First-principles data

DFT-PBEsol predicts that Ba2PdSn6 [P-3m1] (remark: without LO-TO splitting) has an ω_max(Γ) of 155 cm⁻¹.
DFT-PBEsol gives RbScTe₂ [P6₃/mmc] a lowest optical-branch frequency at the BZ center (negative for an imaginary mode) of 32.12 cm⁻¹.
DFT-PBEsol predicts that the (110) face of RhAu₂Zn₃ [P4/mmm] (thickness t = 8.6 Å) (remark: doubtful) has an average DOS within approximately ±0.2 eV of the Fermi level of 0.373 states/eV per atom.
DFT-r2SCAN gives a neutral vacancy on the S sublattice (VS) in MgB₂S₄ [I4/m] (56 atoms per supercell) an average outward displacement of the defect's nearest neighbors of -0.233 angstrom and a maximum host-atom displacement Δr_max of 1.008 angstrom.
optPBE-vdW predicts that a neutral C interstitial defect (Cᵢ) in Ti₃MoSi₄ [Pmmm] (32-atom simulation cell, with respect to the elemental phases) (remark: doubtful: it includes the strain energy of another functional's geometry) has an E_form of 0.71 eV.
DFT-r2SCAN gives Rh₅Cu [C2/m] a formation energy of 0.05 eV/atom.
revTPSS predicts that Rb₂ReBr₆ [Fm3̄m] (remark: not the ground state; doubtful: it includes the strain energy of another functional's geometry) has a formation energy of -1.09 eV/atom.
DFT (LDA) gives the (100) face of InGa₄Al [C2/m] (thickness t = 10.2 Å) (remark: doubtful) an average DOS within approximately ±0.2 eV of the Fermi level of 0.368 states/eV per atom.
DFT-r2SCAN gives a Fe atom occupying a Nb lattice site (FeNb) in NbSi₄C₅ [P3m1] (1/7 substitution) a substitution energy E_sub of -0.28 eV.
DFT (LDA) predicts that the (100) face of HfCoSi [P4/nmm] (thickness t = 11.1 Å) (remark: doubtful: it includes the strain energy of another functional's geometry) has a surface energy per unit area of 2.76 J/m².
DFT-r2SCAN predicts that Mo4GaTe4S4 [I-4m2] has an average DOS within approximately ±0.4 eV of the Fermi level of 0.516 states/eV per atom, a spin polarization around the Fermi energy of -23.19 % and a largest local spin magnetic moment μ_spin of 0.218 μ_B.
HISS gives the (100) surface of CoPt2 [I4/mmm] (6.7 Å film) a calculated bandgap of 0.00 eV.
DFT-PBEsol gives a Zn atom occupying a Cd lattice site (ZnCd) (site 3 of 3) in Cd₃AsI₃ [Pm] (1/12 substitution) a substitution energy E_sub of -0.09 eV.
MACE-MPA-0 (machine-learned potential) gives the (111) face of Mg₆Bi₂N [Fm3̄m] (thickness t = 10.4 Å) a surface energy per unit area of 0.37 J/m².
BEEF-vdW predicts that a neutral In-on-P antisite defect (InP) (site 2 of 3) in ordered InP₀.₅As₀.₅ [Pmm2] (32-atom simulation cell, with respect to the elemental phases) (remark: doubtful: it includes the strain energy of another functional's geometry) has an E_form of 2.59 eV.
DFT-r2SCAN predicts that a neutral native Bi interstitial (Biᵢ) in elpasolite Cs₂NaBiCl₆ (30 atoms per supercell) (remark: doubtful) has a cell spin magnetic moment of 0.333 μ_B and a largest local spin magnetic moment μ_spin of 0.063 μ_B.
DFT-PBEsol predicts that the (110) face of Ir₃PtAl₄ [P4/mmm] (thickness t = 6.2 Å) has an average DOS within approximately ±0.2 eV of the Fermi level of 0.641 states/eV per atom.
HISS gives the (112̄0) face of ordered Rb₀.₅K₂.₅P [P3m1] (thickness t = 8.5 Å) an ionization potential (IP) of 2.25 eV.
DFT-PBEsol predicts that a Nb atom occupying an Ag lattice site (NbAg) in AgAlS₂ [P3m1] (1/9 substitution) (remark: doubtful: the moment doesn't fit the electron count, so bands are partly filled on this k-mesh) has a calculated widest DOS gap near the Fermi level E_F of 0.789 eV and a calculated E_LUMO − E_HOMO of 0.000 eV. When AgAlS2 (I-42d) is measured, the band gap is 3.19 eV (the energy of the direct band-edge exciton, at 300 K, by thermoreflectance spectroscopy, on a single crystal).
DFT-PBEsol gives the (001) surface of Ti3SiC [Pnma] (5.9 Å film) an average DOS within approximately ±0.2 eV of the Fermi level of 1.065 states/eV per atom.
vdW-DF3-opt2 gives RbBaBr₃ [Pmmn] (remark: doubtful: it includes the strain energy of another functional's geometry) a formation energy of -2.29 eV/atom.
BEEF-vdW predicts that Zr₃PdNiCuAl₃ [P6̄] has an average DOS within approximately ±0.4 eV of the Fermi level of 0.662 states/eV per atom.
DFT-PBEsol predicts that Cu substituting for Nb in GdNbO4 [C2/c] (1 in 4) has a unit cell dimension a of 6.940 angstrom, a length of lattice vector b of 11.01 angstrom, a lattice constant c of 5.033 angstrom, a mean distance between the dopant and its 4 nearest neighbours of 1.867 angstrom and a relative variation of the volume per atom of -1.411 %.
DFT-HSE06 predicts that the (100) face of NbWMo₄ [Cmm2] (thickness t = 7.9 Å) has a WF of 3.86 eV.